Simulation summary

At the PBE+U level, Cs5RbFe2O5 (space group Cm) shows a cell volume per atom of 27.1 Å^3/atom.
According to DFT (PBE), α-germanium has a cell volume per atom of 24.0 Å^3/atom. Experimentally, it has a volume of 22.64 Å³/atom (298 K, diffraction).
According to revPBE, bcc tungsten has a cell volume per atom of 16.3 Å^3/atom. Experiment gives it a volume of 15.85 Å³/atom (298 K, diffraction).
At the GFN1-xTB (tight binding) level, monoclinic Ge3 Si1 Sn2 (space group Cm, monoclinic) (+0.5% uniaxial deformation along [010]) shows a cell volume per atom of 26.3 Å^3/atom.
At the rev-vdW-DF2 level, monoclinic Ge1 Hf1 Si1 Zr1 (space group Pm, monoclinic) shows a cell volume per atom of 18.0 Å^3/atom.
At the LDA+SOC level, Sb (space group Pm-3m) (at 2 GPa) shows a cell volume per atom of 27.5 Å^3/atom. In the lab, Sb (Pm-3m) at ambient pressure shows a volume of 31.55 Å³/atom (diffraction).
At the PBE+D2 level, hcp tin shows a cell volume per atom of 29.0 Å^3/atom. In the lab, Sn (I41/amd) shows a volume of 27.05 Å³/atom (diffraction).
At the DFT (PBEsol) level, RbPbCl3 (space group Pm-3m) (at 2 GPa) shows a cell volume per atom of 32.8 Å^3/atom.
At the DFT (PBEsol) level, Pb3S2Se (space group P2/m) shows a cell volume per atom of 26.5 Å^3/atom.
At the DFT (PBE) level, rhombohedral Lu4 Mg1 Pd2 Zn1 (space group R-3m, rhombohedral) shows a cell volume per atom of 21.6 Å^3/atom.
At the PW91 level, tetragonal Cd1 Hg4 Se5 (space group I-4m2, tetragonal) shows a cell volume per atom of 30.6 Å^3/atom.
At the r2SCAN meta-GGA level, tetragonal N1 Ti1 W1 (space group P4/nmm, tetragonal) shows a cell volume per atom of 11.9 Å^3/atom.
At the DFT (PBEsol) level, wurtzite indium(III) nitride (space group P63mc, hexagonal) (-0.75% biaxial strain parallel to (0001)) shows a cell volume per atom of 15.4 Å^3/atom. Measurements on unstrained InN (P63mc) find a volume of 15.39 Å³/atom (diffraction).
At the DFT (PBE) level, hexagonal C2 Nb1 Ta1 (space group P-6m2, hexagonal) (+1.5% biaxial strain parallel to (0001)) shows a cell volume per atom of 11.9 Å^3/atom.
At the DFT (PBE) level, orthorhombic C1 Na6 Te1 (space group Pmmm, orthorhombic) shows a cell volume per atom of 33.3 Å^3/atom.
At the PET-MAD-S 1.6 (machine-learned potential) level, rhombohedral B2 Ba1 O6 Zr1 (space group R-3, rhombohedral) shows a cell volume per atom of 13.1 Å^3/atom. In experiments on B2 Ba1 O6 Zr1 (R3c), the volume is 13.07 Å³/atom (diffraction).
According to PBE+D3(BJ), hexagonal S3 Se1 V2 (space group P-6m2, hexagonal) (+3% biaxial strain parallel to (0001)) has a cell volume per atom of 17.9 Å^3/atom.
According to SevenNet-l3i5 (machine-learned potential), rhombohedral Al1 La2 O6 Ru1 (space group R-3, rhombohedral) (-0.5% uniaxial deformation along [0001]) has a cell volume per atom of 12.0 Å^3/atom.
At the DFT-LDA level, 1T-hafnium diselenide (space group P-3m1, trigonal) shows a cell volume per atom of 23.3 Å^3/atom.
At the DFT (PBE) level, Al2TaSbO8 (space group P2) shows a cell volume per atom of 10.4 Å^3/atom.
At the DFT (PBEsol) level, rhombohedral In2 N5 Sc2 Y1 (space group R3m, rhombohedral) (+1.5% uniaxial deformation along [11-20]) shows a cell volume per atom of 12.4 Å^3/atom.
At the PET-MAD-S 1.6 (machine-learned potential) level, tetragonal Al8 Cu4 Lu1 (space group I4/mmm, tetragonal) (+0.5% biaxial strain parallel to (001)) shows a cell volume per atom of 14.8 Å^3/atom.
At the DFT (PBEsol) level, trigonal Hf1 Mo3 N6 Nb2 (space group P3m1, trigonal) (+3% uniaxial deformation along [1-100]) shows a cell volume per atom of 10.5 Å^3/atom.
At the r2SCAN meta-GGA level, hexagonal tin monotelluride (space group P63/mmc, hexagonal) shows a cell volume per atom of 40.5 Å^3/atom. Experimentally, SnTe (Fm-3m) has a volume of 31.55 Å³/atom (diffraction).